Computed values

At the r2SCAN+rVV10 level, Fr2PdH4 (francium palladium hydride) (I4/mmm) (remark: doubtful) shows a hole conductivity effective mass (directional harmonic mean) of 5.050 m0.
According to LAK, Rb2AgBr7 (rubidium silver bromide) (I4/mmm) has a hole conductivity effective mass (directional harmonic mean) of 0.408 m0.
At the WC level, ZrSiSe4 (I4_1/amd) shows a hole conductivity effective mass (directional harmonic mean) of 0.903 m0.
According to SCAN, Rb2K2MgBi2 intermetallic (R-3m) has a hole conductivity effective mass (directional harmonic mean) of 1.349 m0.
According to r2SCAN+D3(BJ), C8H26Al2N4 (P-1) (+1% (001) biaxial strain) has a hole conductivity effective mass (directional harmonic mean) of 3.059 m0, a strain energy of 0.048 meV atom⁻¹ and a mean in-plane normal stress in the tension-positive convention of 0.202 GPa.
At the rVV10 level, SiCl2F3I (Cmce) shows a hole conductivity effective mass (directional harmonic mean) of 1.329 m0.
At the DFT (PBEsol) level, Li2MnGeSe4 (I-42m) (remark: doubtful) shows a hole conductivity effective mass (directional harmonic mean) of 0.427 m0.
According to AK13, Mg3STe2 (Imm2) has a hole conductivity effective mass (directional harmonic mean) of 0.879 m0.
According to r2SCAN meta-GGA, Pb2ZrO2Se2 (I4/mmm) has a hole conductivity effective mass (directional harmonic mean) of 0.281 m0, a G_VRH of 48.60 GPa, an aggregate Young's modulus Y (VRH) of 122.6 GPa, a second-order elastic constant C11 of 206.3 GPa and a second-order elastic constant C12 of 89.56 GPa.
According to DFT (PBEsol), barium metaniobate (BaNb2O6) (Pmma) (-1.6% (010) biaxial strain) has a hole conductivity effective mass (directional harmonic mean) of 1.894 m0, a strain energy of 7.707 meV atom⁻¹ and a mean in-plane normal stress in the tension-positive convention of -5.288 GPa.
Experiment gives WSe2 (monolayer, P63/mmc) a hole mass of 0.45 m_e (monolayer, temperature dependence of Shubnikov-de Haas oscillation amplitude). At the GFN1-xTB (tight binding) level, tungsten(IV) selenide (WSe2) (P-6m2) (at a pressure of 2 GPa) (remark: doubtful) shows a hole conductivity effective mass (directional harmonic mean) of 1.553 m0.
According to DFT-LDA, C6H6S6 (P2_1/c) (under uniaxial strain of +2.4% in the [010] direction) has a hole conductivity effective mass (directional harmonic mean) of 3.913 m0.
At the HSE06 hybrid DFT level, K2Ge2Se5 (P21/c) (remark: doubtful) shows a hole conductivity effective mass (directional harmonic mean) of 2.607 m0.
At the DFT (PBEsol) level, In5Ga3Se8 (indium gallium selenide) (Pm) shows a hole conductivity effective mass (directional harmonic mean) of 0.405 m0.
At the SOGGA11 level, keatite (silicon(IV) oxide) (strained +2.4% in shear between [001] and [110]) (remark: doubtful) shows a hole conductivity effective mass (directional harmonic mean) of 3.476 m0.
At the HSE06 hybrid DFT level, LaGaO3 (Pm-3m) (remark: doubtful) shows a hole conductivity effective mass (directional harmonic mean) of 0.919 m0.
According to r2SCAN meta-GGA, beta-trigermanium tetranitride (P6_3/m) (+3% (11-20) biaxial strain) has a hole conductivity effective mass (directional harmonic mean) of 1.446 m0, a strain energy of 23.46 meV atom⁻¹ and a mean in-plane normal stress in the tension-positive convention of 10.05 GPa.
According to DFT (PBEsol), In2CrO6 (indium chromium oxide) (I-42m) has a hole conductivity effective mass (directional harmonic mean) of 1.811 m0, a G_VRH of 46.99 GPa, an aggregate Young's modulus Y (VRH) of 127.5 GPa, a second-order elastic constant C11 of 197.8 GPa and a second-order elastic constant C12 of 134.7 GPa.
At the HLE16 level, Ba2Au4Sn2SeS5Te2 (P1) (fixed Ba2Ag4Sn2SeS5Te2 cell) shows a hole conductivity effective mass (directional harmonic mean) of 0.687 m0.
According to HSE06+D3, CH3F (P21/c) (remark: doubtful) has a hole conductivity effective mass (directional harmonic mean) of 2.895 m0.
At the DFT (PBEsol) level, CsCl3 (cesium chloride) (R-3m) (remark: doubtful) shows a hole conductivity effective mass (directional harmonic mean) of 2.009 m0.
According to HSE06 hybrid DFT, VGeO4 (Pmmn) has a hole conductivity effective mass (directional harmonic mean) of 1.451 m0 and a maximum spin magnetic moment on a single atom of 0.880 μ_B.
At the HLE16 level, K2HgGeSe4 (I-42m) (remark: doubtful) shows a hole conductivity effective mass (directional harmonic mean) of 1.841 m0.
According to PBEsol+D3, CBrAs (R3m) has a hole conductivity effective mass (directional harmonic mean) of 1.379 m0.